DFT results

Formula, Symmetry, System, Theory, Remark, Result, experiment
CaCuV4O12, P-1, "+1.5% biaxial strain in the (001) plane, other dimensions held", PBE, -, net magnetization 0.1 μ_B/atom, -
strontium titanium bismuth oxide Sr2TiBiO6, "P4/mmm, no. 123", -, SevenNet-0 (machine-learned potential), -, cell volume per atom 14 A^3/atom, -
Ag4BN2Cl, "P4/mmm, no. 123", -, MACE-MPA-0 (machine-learned potential), -, lowest Γ-point phonon frequency excluding acoustic modes (imaginary reported as negative) 42.27 cm-1, -
Cd2AsCl, -, atomically thin sheet, HSE06, doubtful, electron affinity (EA) 4.5 eV, -
ordered W0.6Mo0.4, "C2/m, no. 12", (001) plane strained biaxially by +1.6%, LAK, -, electronic DOS in a window of about ±0.2 eV centered on the Fermi energy 0.428 states/eV per atom, -
InAlN2, R-3m, -, PBE, -, static dielectric constant κ 32, -
NbWS4, P-6m2, "+1.6% biaxial strain in the (0001) plane, other dimensions held", vdW-DF-C09, -, electronic DOS in a window of about ±0.2 eV centered on the Fermi energy 0.449 states/eV per atom; energy difference ΔE with respect to the unstrained lattice 8.201 meV per atom; avg. in-plane stress (+ = tension) 4.281 GPa, -
Mn-Rh-Cd compound MnRhCd2, "Fm-3m, no. 225", pressurized to 3 GPa, PBE, -, cell volume per atom 17 A^3/atom, -
calcium strontium tin oxide CaSrSn2O6, "I-42m, no. 121", -, MACE-MPA-0 (machine-learned potential), -, cell volume per atom 13 A^3/atom, -
ZrSi5C6, "P3m1, no. 156", same cell size and shape as TiSi5C6, PBEsol, without LO-TO splitting, ω_max(Γ) 969 cm-1, -
A15 Nb3Si, "Pm-3n, no. 223", pressurized to 6 GPa, PBEsol, without LO-TO splitting, ω_max(Γ) 290 cm-1, -
ordered HgSe0.75Te0.25, "Cm, no. 8", same cell size and shape as Cd4Se3Te, PBE, -, calculated band gap 0.0 eV, -
rubidium gallium fluoride RbGaF4, "I-4m2, no. 119", same cell size and shape as CsGaF4, PET-MAD-S 1.6 (machine-learned potential), -, C44 1.13 GPa, -
ordered In0.5Al1.5O3, "Cm, no. 8", (010) plane strained biaxially by +0.8%, PBEsol, -, cell volume per atom 11 A^3/atom, -
Pd2Si, P-62m, +1.2% uniaxial strain along [1-100], PBEsol, -, cell volume per atom 14 A^3/atom, unstrained Pd2Si (P-62m): volume 13.94 Å³/atom (diffraction)
Tl3AsSe3, R3m, -, rSCAN, -, cell volume per atom 30 A^3/atom, volume 28.50 Å³/atom (diffraction)